In4Pd3 in R-3m
functional: vdW-DF2
volume: 24.7 Å3/atom

hcp copper in P6_3/mmc
functional: PBEsol
average DOS within approximately ±0.2 eV of the Fermi level: 0.324 states/eV per atom
average electron speed at the Fermi level: 9.606 10⁵ m/s
modulus of rigidity (Hill average): 57.70 GPa
Young's modulus (Voigt–Reuss–Hill average): 155.0 GPa
E − E_fcc: 8.13 meV atom⁻¹
Poisson's ratio νH in the Hill approximation: 0.343
experimental value: Cu (Fm-3m): shear modulus = 46.4 GPa (annealed), Poisson's ratio = 0.34 (polycrystal, 295 K); Cu (fcc, Fm-3m): Young's modulus = 130 GPa (298 K)

Sr3Rh7Cu2 in R-3m, at 5 GPa
functional: HSE06
average DOS within approximately ±0.4 eV of the Fermi level: 0.622 states/eV per atom

Fe5B2Pb in I4/mcm
functional: PBEsol
formation energy: -0.02 eV atom⁻¹

Ni2BrCl3 in P1, P1 order with 36% unlike pairs
functional: r²SCAN
remark: doubtful: it includes the strain energy of another functional's geometry
formation energy: -0.64 eV atom⁻¹

B6As5Sb in Pm, -3% biaxial strain in the (100) plane
functional: GFN1-xTB (tight binding)
directionally averaged hole effective mass (harmonic mean): 0.210 m_0
strain energy: 29.28 meV atom⁻¹
mean in-plane stress σ∥ (positive = tensile): -12.10 GPa

Co2RuNb in Amm2
functional: PBEsol
calculated VBM–CBM gap: 0.00 eV

Co3Ti3GeSi2 in P-6
functional: TPSS
average DOS within approximately ±0.2 eV of the Fermi level: 0.747 states/eV per atom